Computed values

TaSiC2 (P6_3mc), neutral F interstitial defect (F_i), 32-atom simulation cell; r2SCAN+rVV10; density of states within about 0.4 eV of the Fermi level: 0.304 states/eV per atom
Re3WB8 (Cm), neutral B monovacancy (VB) (site 4 of 4), 24-atom simulation cell; GGA-PBEsol; density of states within about 0.4 eV of the Fermi level: 0.325 states/eV per atom
CoTiSi (P31m); vdW-DF-C09; density of states within about 0.4 eV of the Fermi level: 0.698 states/eV per atom
WTa7 (Im-3m), neutral Ta-on-W antisite (TaW), 32-atom simulation cell; GGA-PBEsol; density of states within about 0.4 eV of the Fermi level: 1.200 states/eV per atom
Al10WNb (P312); GGA-PBE (remark: doubtful); density of states within about 0.4 eV of the Fermi level: 0.292 states/eV per atom
HfSiTe (P4/nmm), I substituting for Te, 1 in 8; PBE+D3(BJ); density of states within about 0.4 eV of the Fermi level: 0.236 states/eV per atom
Pd4Pt2Si3 (Amm2); GGA-PBEsol (remark: doubtful); density of states within about 0.4 eV of the Fermi level: 0.199 states/eV per atom
ordered InP0.25As0.5Sb0.25 (Cmmm); GGA-PBE; density of states within about 0.4 eV of the Fermi level: 0.464 states/eV per atom
VNbS4 (P-6m2), neutral S vacancy (next to 3 V), 24-atom cell; LDA; density of states within about 0.4 eV of the Fermi level: 0.607 states/eV per atom; net spin moment of the cell: 0.001 μB; largest spin moment on one atom: 0.000 μB
IrRh3 (Pmm2); r²SCAN; density of states within about 0.4 eV of the Fermi level: 1.540 states/eV per atom
NiCoSi4 (R-3m); RPBE; density of states within about 0.4 eV of the Fermi level: 0.198 states/eV per atom
A15 PtNb3 (Pm-3n), neutral H interstitial defect (H_i), 32-atom simulation cell; r²SCAN; density of states within about 0.4 eV of the Fermi level: 0.925 states/eV per atom
Ge2InSbTe5 (P3m1), Bi on the Te site (BiTe) (site 2 of 5), dopant: Bi, 20%; rev-vdW-DF2; density of states within about 0.4 eV of the Fermi level: 0.401 states/eV per atom
Cr2Ti3N5 (R-3m), C on the N site (CN) (next to 6 Ti), dopant: C, 20%; GGA-PBEsol (remark: not the ground state); density of states within about 0.4 eV of the Fermi level: 0.471 states/eV per atom; spin polarisation near the Fermi level: 26.12 %; net spin moment of the cell: 4.903 μB; largest spin moment on one atom: 2.472 μB
TaMoSe2S2 (P-6m2), Sb on the Ta site (SbTa), dopant: Sb, 25%; PBE+D3(BJ) (remark: doubtful: the average over energy may be far from the value at the Fermi level itself, and can even change the other way); density of states within about 0.4 eV of the Fermi level: 0.306 states/eV per atom
Ni3PtCo2Si6 (Pm); r²SCAN; density of states within about 0.4 eV of the Fermi level: 0.258 states/eV per atom
W2NbS3Se3, neutral Se monovacancy (VSe) (next to 3 W) in a sheet, 27-atom simulation cell; GFN1-xTB (tight binding); density of states within about 0.4 eV of the Fermi level: 0.419 states/eV per atom
Cu3Co4 (P3m1), Ni on the Co site (NiCo) (site 8 of 8), dopant: Ni, 12.5%; GGA-PBE; density of states within about 0.4 eV of the Fermi level: 0.773 states/eV per atom; spin polarisation near the Fermi level: -51.14 %; net spin moment of the cell: 11.32 μB; largest spin moment on one atom: 1.598 μB
Nb5C2N3 (P-6m2), Ti on the Nb site (TiNb) (next to 3 C and 3 N), dopant: Ti, 5%; GGA-PBEsol; density of states within about 0.4 eV of the Fermi level: 0.451 states/eV per atom
WC-type NbN (P-6m2); AM05; density of states within about 0.4 eV of the Fermi level: 0.128 states/eV per atom
Ir3La (C2/m), neutral C interstitial defect (C_i), 36-atom simulation cell; GGA-PBEsol; density of states within about 0.4 eV of the Fermi level: 0.833 states/eV per atom
AlTi2N MAX phase; GGA-PBE; density of states within about 0.4 eV of the Fermi level: 0.444 states/eV per atom
SnNbS2Se2 (P3m1), Sb on the Nb site (SbNb), 1/4 substitution; rev-vdW-DF2 (remark: doubtful); density of states within about 0.4 eV of the Fermi level: 0.264 states/eV per atom
ordered Hf0.5Zr0.5N (P4/mmm), F on the N site (FN) (next to 2 Hf and 4 Zr), 1/16 substitution; GGA-PBEsol; density of states within about 0.4 eV of the Fermi level: 0.316 states/eV per atom
AlGaNAs (P3m1), neutral As-on-Ga antisite (AsGa), 36-atom simulation cell; r2SCAN+D3(BJ); density of states within about 0.4 eV of the Fermi level: 0.070 states/eV per atom
Sn5Li2 (P4/mbm), Bi on the Sn site (BiSn) (site 2 of 2), dopant: Bi, 10%; LDA (remark: doubtful); density of states within about 0.4 eV of the Fermi level: 0.306 states/eV per atom
VWN2 (Imm2); r2SCAN+rVV10; density of states within about 0.4 eV of the Fermi level: 0.490 states/eV per atom
Ti6HfN7 (I4/mmm); GGA-PBEsol; density of states within about 0.4 eV of the Fermi level: 0.404 states/eV per atom
CuAlTe2 (R-3m); PBE+D3(BJ); density of states within about 0.4 eV of the Fermi level: 0.392 states/eV per atom
FeNi (Fmmm); GGA-PBEsol; density of states within about 0.4 eV of the Fermi level: 1.004 states/eV per atom; spin polarisation near the Fermi level: -31.50 %; largest spin moment on one atom: 2.586 μB; vs experiment: FeNi (alloy, Fm-3m): ordered moment 2.6 μB (for Fe, neutron diffuse scattering)
MoW2NbSe8 (P3m1); r2SCAN+D3(BJ); density of states within about 0.4 eV of the Fermi level: 0.204 states/eV per atom
beta-Zn2BaP2, neutral Zn monovacancy (VZn), 25-atom simulation cell; GGA-PBEsol (remark: doubtful); density of states within about 0.4 eV of the Fermi level: 0.293 states/eV per atom